First-principles data

Ga5AlP3Sb3 (space group P3m1, no. 156), Ge atom occupying a Ga lattice site (site 3 of 5), 5% Ge
functional: PBEsol
remark: doubtful: the moment doesn't fit the electron count, so bands are partly filled on this k-mesh
total magnetic moment per cell: 0.548 Bohr magnetons
maximum local spin moment: 0.086 Bohr magnetons

K2PdCl4 (space group P4/mmm), Ba substituting for K, under +0.75% of biaxial strain in the (001) plane, 1 in 8
functional: LDA
computed largest energy gap near the Fermi level: 2.003 eV
computed HOMO-LUMO energy gap ΔEHL: 0.000 eV
observed: undoped K2PdCl4 (P4/mmm): optical gap 1.83 eV (single crystal, 8 K, optical absorption)

Sr2HfO4 (space group Pbam, no. 55), Ca atom occupying a Sr lattice site, 1 in 8
functional: PBE
substitutional energy: -0.28 eV

rhombohedral Bi2Se3, nanosheet, 3 layers
functional: HSE06@PBE
E_vac − E_VBM: 5.70 eV

Ge3Si3N8 (space group R-3m, no. 166), neutral Si vacancy, 28-atom cell
functional: LDA
remark: doubtful
computed largest energy gap near the Fermi level: 1.752 eV

CsLiTeO4 (space group I-4), (100) surface, 9.1 Å film
functional: PBE
mean NN distance: 2.020 Å
separation of the film's two opposite outermost atomic planes: 8.602 Å
minimum distance between any two atoms: 1.827 Å

CuAu-ordered Ga2SbAs
functional: PET-OMat-S (machine-learned potential)
B0: 51 GPa

Sb, slab cut parallel to the (11-20) plane, about 9 Å thick, with Sn for the outermost Sb
functional: PBE
work function φ: 4.05 eV

B2 RhAl (110) (space group Pm-3m, no. 221), 8.5 Å film
functional: PBE
DOS within ~0.2 eV of EF: 0.419 states/eV per atom

rutile TiO2 (space group P42/mnm, no. 136)
functional: r2SCAN
computed energy band gap: 2.19 eV
observed: band gap 3.0 eV (rutile, bulk)

B3AlP2As2 (010) (space group Cm, no. 8), 6.8 Å film
functional: LDA
remark: doubtful: it includes the strain energy of another functional's geometry
γ_surf: 1.19 J m-2

Bi3SbSeTe5 (space group Cm, no. 8), nanosheet, 2 layers
functional: LDA
remark: doubtful
E_vac − E_VBM: 5.46 eV